Simulation summary

Ni$_2$AlP [P2$_1$/c] | DFT (PBEsol) | volume 12.1 Å³/atom
PtNi$_3$Si$_4$ [P2$_1$/m] | PET-OMat-S (machine-learned potential) | volume 13.0 Å³/atom
NbW [P4/nmm] | PET-OMAD-S (machine-learned potential) | volume 16.6 Å³/atom
TaNb$_3$N$_5$ [Cm] | PET-MAD-S 1.6 (machine-learned potential) | volume 11.2 Å³/atom
Au$_8$In [C2/m] | PET-MAD-S 1.6 (machine-learned potential) | volume 18.2 Å³/atom
Mg$_2$AgAlS$_4$ [I$\bar{4}$2m] | DFT (r2SCAN) | volume 22.0 Å³/atom
H$_2$Al$_2$TeSeO$_{10}$ [C2] | SCAN+rVV10 | volume 10.7 Å³/atom
FeRu$_3$Ga$_4$ [P4/mmm] | MACE-MPA-0 (machine-learned potential) | volume 13.8 Å³/atom
SrZnO$_2$ [Pnma] | DFT (PBEsol) | volume 13.6 Å³/atom [measured: volume 13.90 Å³/atom (diffraction)]
Co6Pd [I4/mmm] | DFT (r2SCAN) | volume 11.5 Å³/atom
Y6AlTe2 [P-62m] | DFT (PBEsol) | volume 27.0 Å³/atom
Rh$_2$NiPtGe$_2$ [P$\bar{4}$m2] | DFT (r2SCAN) | volume 15.1 Å³/atom